Simulation summary

When ZnO (P63mc) is measured, the volume is 11.90 Å³/atom (293 K, diffraction). GGA-PBEsol predicts that zincite (ZnO) has a volume of 12 Å³/atom.